First-principles data

SrUF6 in No. 225 by r2SCAN+rVV10 → formation energy per atom -4.01 eV per atom
Ca11Pb(O2)6F12 in P1 by r²SCAN → formation energy per atom -3.05 eV per atom
Ni3Ir2 in No. 139 by r²SCAN → root mean square Fermi velocity 3.79 10⁵ m/s, unscreened plasma frequency along a 6.42 eV, ħω_p,b 6.42 eV, ωp,c 5.29 eV
Y2CoAl4Ge2 in No. 139, neutral point defect V_Co by r2SCAN with the RPA's correction → Co vacancy formation energy with RPA correction 3.04 eV
Ca5Al5Sn in No. 187 by r²SCAN → formation energy per atom -0.43 eV per atom
CsVOF4 in No. 62 by r²SCAN → atomic volume 17.4 Å³ per atom; vs expt.: volume = 17.43 Å³/atom (diffraction)
(001) Sn7TaW8O32 surface in No. 1 by r²SCAN → surface energy σ 0.60 J m⁻²
antiperovskite Ca3BiN in No. 221 by HSE → theoretical direct gap Eg^dir 1.05 eV, theoretical Eg^SOC 0.62 eV
Y5Fe2Te2 in Cmcm by r²SCAN → atomic volume 25.7 Å³ per atom; vs expt.: volume = 25.20 Å³/atom (diffraction)
AcAs in Fm-3m, (100) surface by r²SCAN → ionization potential (IP) 3.69 eV
Hf2(CN2)N2 in No. 164, point defect Bi_Hf by r2SCAN, against HSE06's band edges → acceptor level position above Ev 0.80 eV, deepest defect level measured from the nearest band edge 0.80 eV, defect luminescence band maximum 2.11 eV, defect capture barrier Eb (classical) 1.74 eV
CuAgAu2 in P4/mmm by LDA → G 38 GPa, Young's modulus (Y) 106 GPa
RaCo2V2O8 in No. 142 by r2SCAN+U → incompressibility 98 GPa
tetragonal PbTiO3 by the study of doping limits (r2SCAN, against HSE06's band edges) → p-type pinning level E_pin − E_VBM 0.27 eV, CBM energy minus n-type Fermi-level pinning energy 0.56 eV
Ba3Ti3O8 in Cmcm by HSE → theoretical E_gap 1.15 eV
HgZn2Te3 in No. 9 by the study of doping limits (r2SCAN+rVV10, against HSE06's band edges) → CBM energy minus n-type Fermi-level pinning energy 0.31 eV, p-type pinning level E_pin − E_VBM -0.45 eV
wurtzite GaN, point defect Rh_Ga by the study of a defect in HSE06 (with r2SCAN's lattice and size correction) → EC − ED (HSE06) 1.71 eV, acceptor transition level of the defect above the valence band maximum (HSE06) 2.06 eV, distance of the deepest charge transition level from the closer band edge, calculated with HSE06 1.49 eV
V3GaN in Cmcm by GGA-PBEsol → atomic volume 11.6 Å³ per atom
AgIn15Se16S8 in No. 1 by r2SCAN+rVV10 → G 9 GPa, Young's modulus (Y) 23 GPa
CePd5As in P4/mmm by r²SCAN → net spin moment 0.00 μB/atom
Nb2N3 in Pnma, (100) surface, slab: large by learned potential, on a structure that it relaxed and DFT didn't → O adsorption energy from a machine-learned potential (geometry optimized with that potential, not DFT) 0.585 eV
ScSbO4 in No. 65, face: (3 1 1) by r2SCAN+rVV10 → mean surface energy of the equilibrium morphology 1.48 J m⁻², dominant facet family's share of the equilibrium crystal shape (ECS) area 39 %, ECS flatness 1.53, elongation of the equilibrium crystal shape 1.28, degree of sphericity of the equilibrium crystal habit 0.869, E_form (5 nm NP) -2.470 eV per atom
(20-1) Co2PdNb4S12 surface in No. 12, no spin by r2SCAN+rVV10 → work function 5.98 eV
(100) In2TeO6 surface in No. 136 by r²SCAN → surface energy σ 1.29 J m⁻²
(010) Ca3Ni2Ge3 surface in No. 63, no spin by r²SCAN → work function 2.45 eV
Ca7Mg24InO32 in No. 69 by r2SCAN0 (remark: the magnetic order is undecided) → largest atomic magnetic moment 0.17 Bohr magnetons, net magnetization 0.02 T
Ba3Ho4O9 in No. 155 by r2SCAN+rVV10 → formation energy per atom -3.58 eV per atom
Ba2SiSe2S2 in P21/m, (011) surface by r²SCAN → surface energy σ 0.33 J m⁻²
K8Ag8Bi7GaCl40 in No. 2 by HSEsol → atomic volume 30.2 Å³ per atom
Mn5Co6Ga in No. 65 by r²SCAN → elongation of the equilibrium crystal shape 1.02, ECS flatness 1.02, mean surface energy of the equilibrium morphology 2.25 J m⁻², E_form (5 nm NP) 0.052 eV per atom, degree of sphericity of the equilibrium crystal habit 0.96
InGa2As3 in No. 9, start: r²SCAN by G0W0@r2SCAN → lowest direct r2SCAN+G0W0 bandgap 1.02 eV, energy of the minimum direct gap above Eg in r²SCAN-based G₀W₀ 0.00 eV
BaSr4U3O14 in Cmce by HSE → atomic volume 16.1 Å³ per atom